| Formula | Symmetry | Case | Method | Remark | Result | measured |
|---|---|---|---|---|---|---|
| Ga<sub>15</sub>MnO<sub>48</sub>Y<sub>16</sub> | P-1 | - | r2SCANh | - | density 6.26 g/cm³; energy above competing phases 32 meV/atom | - |
| CaMgO<sub>12</sub>Pb<sub>2</sub>Te<sub>2</sub> | I4<sub>1</sub>md | - | G0W0 from r2SCAN | - | calculated band gap by G0W0 2.15 eV | - |
| CuIrPt<sub>6</sub>Si<sub>4</sub> | P-42m | - | r2SCAN meta-GGA | - | formation energy -0.7 eV/atom | - |
| Al<sub>2</sub>BaLa<sub>6</sub>N<sub>6</sub>Th | Amm2 | - | r2SCAN meta-GGA | - | formation energy -1.2 eV/atom | - |
| Pb2WMoO8 | I-4 | - | G0W0 from r2SCAN (with r2SCAN's spin-orbit coupling added) | - | calculated least direct gap by G0W0 with spin-orbit coupling 4.49 eV; calculated excess of the least direct gap over the band gap by G0W0 with spin-orbit coupling 0.15 eV | - |
| CrB-type YSi | Cmcm | (010) surface | r2SCAN meta-GGA | on (010), nearest to Si and Y | barrier to splitting gaseous NH3 in r2SCAN 0.02 eV; barrier to splitting adsorbed NH3 in r2SCAN 0.91 eV; transition-state energy for splitting NH3 in r2SCAN 0.02 eV; energy of NH3's fragments side by side in r2SCAN -1.27 eV | - |
| BaBe<sub>2</sub>N<sub>6</sub>Sr<sub>4</sub>Ti | P4/nmm | - | a learned potential, on slabs that it relaxed and DFT didn't | - | mean surface energy of the equilibrium shape, from slabs that a learned potential relaxed and DFT didn't 0.75 J/m²; share of the equilibrium shape on its main form of face, from slabs that a learned potential relaxed and DFT didn't 46 %; flatness of the equilibrium shape, from slabs that a learned potential relaxed and DFT didn't 1.72; elongation of the equilibrium shape, from slabs that a learned potential relaxed and DFT didn't 1; sphericity of the equilibrium shape, from slabs that a learned potential relaxed and DFT didn't 0.82 | - |
| Ba<sub>7</sub>Ir<sub>2</sub>O<sub>13</sub> | C2 | - | HSE06 hybrid DFT | - | calculated band gap 1.9 eV | - |
| scheelite O<sub>4</sub>SrW(001) surface | I4<sub>1</sub>/a | - | r2SCAN meta-GGA | - | surface energy 0.5 J/m2 | - |
| AlNb<sub>3</sub>O<sub>6</sub> | P6<sub>3</sub>22 | - | r2SCAN meta-GGA | - | formation energy -2.7 eV/atom | - |
| CoFe<sub>3</sub>O<sub>8</sub>Zn<sub>2</sub> | R-3m | - | r2SCAN+U | - | shear modulus 61 GPa; Young's modulus 165 GPa | - |
| C<sub>2</sub>Cu<sub>2</sub>Ti<sub>3</sub> | R-3m | - | r2SCAN meta-GGA | - | formation energy -0.6 eV/atom | - |
| Ag<sub>4</sub>AsHg<sub>4</sub>O<sub>16</sub>V<sub>3</sub> | Pm | - | HSE06 hybrid DFT | - | calculated least direct gap 2.91 eV; calculated band gap with spin-orbit coupling 2.64 eV | - |
| Rb4Mg3Cl10 | I4/mmm | - | r2SCAN+rVV10 | - | depth of the self-trapped hole's level 2.51 eV; hole self-trapping energy 0.72 eV | - |
| NiZr7Te14 | P-3 | - | r2SCAN meta-GGA | - | volume 30 Å³/atom | - |
| leiteite (As<sub>2</sub>O<sub>4</sub>Zn) | - | - | r2SCAN+rVV10 | - | volume 14 Å³/atom | volume = 14.33 Å³/atom (diffraction) |